Simulation summary

Calculations on LiAlS2 in No. 164 with PBEsol yield a Debye temperature from elastic constants of 539.2 K.

With r2SCAN, we obtain for RuAl2 in Fddd a Debye temperature from elastic constants of 593.7 K. As measured, it has a Debye temperature of 520 K (orthorhombic TiSi2 type, ceramic, from elastic constants, ultrasonic pulse echo).

Calculations on Sr2BiI in R-3m with PBEsol yield a Debye temperature from elastic constants of 153.4 K.

Calculations on NbAl in No. 187 with r2SCAN yield a Debye temperature from elastic constants of 428.8 K.